Simulation summary

Ti3Mo2Cu (P4/mmm) | DFT (r2SCAN) | cell volume per atom 15.3 A^3/atom
tetragonal KN3 (potassium azide) (P4/mmm) | WC | cell volume per atom 17.3 A^3/atom; vs observed: KN3 (I4/mcm): volume 16.62 Å³/atom (diffraction)
orthorhombic Cl4 K1 Pd1 Rb1 (Pmmm) | DFT (r2SCAN) | theoretical band gap 1.81 eV
triclinic Al1 As1 Ga2 In1 Sb3 (P1) | MACE-MPA-0 (machine-learned potential) | formation energy -0.19 eV per atom
cubic Bi1 In4 Sb3 (P-43m) | hybrid DFT (HSE06) (remark: doubtful: it includes the strain energy of another functional's geometry) | alloy formation enthalpy from the F-43m parent compounds InSb and InBi 3.857 meV/atom
Ti4S5Te3 (P3m1), +2.4% uniaxial strain along [11-20], other dimensions held | MS1 | theoretical band gap 0.00 eV
cubic Ba2 Ge1 Hg1 (Fm-3m) | hybrid DFT (HSE06) (remark: doubtful) | theoretical minimum vertical band gap 0.429 eV
TiPb2S3Se3 (P3m1), on the lattice of TiSn2S3Se3 | r2SCAN+D3(BJ) | theoretical band gap 0.00 eV
TiRu3B (Pm-3m) | SevenNet-0 (machine-learned potential) | formation energy -0.36 eV per atom
orthorhombic La2 N1 O3 Pt2 (Fmmm) | DFT (r2SCAN) | lowest optical-branch frequency at the BZ center (negative for an imaginary mode) -416.6 cm-1
TiMoZn4 (F-43m) | DFT (r2SCAN) | D_calc 7.991 g/cm^3 | mean distance to the closest neighbouring atom 2.598 Å | length of lattice vector a 6.958 Å | average Ti-site bond length (16 nearest neighbors) 2.917 Å
rhombohedral As1 O6 P1 Sc2 (R3m) | DFT (r2SCAN) | theoretical minimum vertical band gap 3.977 eV
tetragonal Al3 Cu1 Ir1 Ni1 (P4mm) | MACE-MPA-0 (machine-learned potential) | formation energy -0.60 eV per atom
monoclinic Pb1 Si1 Sn1 Sr2 (Pm) | BEEF-vdW | density of states within about 0.2 eV of the Fermi energy 0.448 states/eV per atom
rhombohedral CsSrF3 (cesium strontium trifluoride) (R-3c) | evGW0@PBEsol | theoretical minimum vertical band gap 10.24 eV
tetragonal Ag1 Cu1 In2 S4 (I-4) | GAM | formation energy -0.37 eV per atom